Computed values

hessite (Ag2Te), (010) slab, 6.6 Å thin film | LDA | electron affinity (EA) 4.5 eV
beta-Si3N4(0001) surface, 5.9 Å thin film | PBE0@PBE | calculated lowest direct bandgap 4.312 eV [experimental value: bulk Si3N4 (cubic spinel, Fd-3m): band gap = 4.8 eV (powder, soft X-ray absorption and emission spectroscopy)]
Mo2C(010) surface (Pbcn, No. 60), 9.1 Å thin film | PBE | DOS near E_F (about ±0.2 eV) 0.697 states/eV per atom
CsRb3 (Fm-3m), (110) surface, 16.0 Å film | PBEsol | surface energy γ 0.1 J/m^2
TiBaSe2H2 (Pmm2, No. 25), bismuth dopant on a selenium site (6-fold site), substituted fraction x = 1/8 | PBE (remark: doubtful) | M_tot per cell 0.169 μB | maximum local spin moment 0.037 μB
Fe2CoPd (Pmma) | PET-OMat-S (machine-learned potential) | B_0 166 GPa
Al4CuRu(100) surface (P4/nmm, No. 129), 10.3 Å thin film | PBE | electron work function 4.4 eV
AgCu3O2 (Cmce), (110) surface, 8.8 Å film | PBEsol+U+D3 (remark: doubtful: the cells may differ in a second way, such as a distortion that only some of them made, so their differences needn't come from the stated change) | electron affinity (EA) 4.8 eV
Nb2CN (P-3m1), neutral N vacancy, under +2% of biaxial strain in the (0001) plane, 36-atom cell, from the pure elements | PET-MAD-S 1.6 (machine-learned potential) | formation energy 2.1 eV
ZnMg2O3 (P2/m, No. 10) | r2SCAN | unit-cell parameter a 5.175 Å | cell length b 2.991 Å | unit cell dimension c 7.320 Å
ordered Li2Se0.25S0.75 (Pm-3m, No. 221) | PBE | density 1.986 g/cm3 | average nearest-neighbor distance 2.493 Å | unit-cell parameter a 5.778 Å | mean S–neighbor distance (8 nearest neighbors) 2.488 Å | mean Se–neighbor distance (8 nearest neighbors) 2.545 Å
rocksalt HfN(001) surface (Fm-3m, No. 225), 11.3 Å thin film | PBEsol | DOS near E_F (about ±0.2 eV) 0.319 states/eV per atom
Al5InN6 (Pm, No. 6) | PBE | mean Al–neighbor distance (4 nearest neighbors) 1.923 Å
Sn2Si3C4Ge (Cm, No. 8), neutral antisite germanium on the silicon sublattice (next to 2 C), relative to the pure elements, supercell of 30 atoms | PBE | formation energy 0.8 eV
ReMgN2(11-20) surface (P63/mmc, No. 194), 5.8 Å thin film | r2SCAN | surface energy γ 1.7 J/m^2
ordered Ta0.5Nb0.5Te4 (P422, No. 89) | PBE (remark: doubtful) | Hill shear modulus 19.48 GPa | E_VRH 48.71 GPa | elastic constant C11 62.30 GPa | elastic constant C12 25.86 GPa | elastic constant C13 7.45 GPa | elastic constant C33 86.91 GPa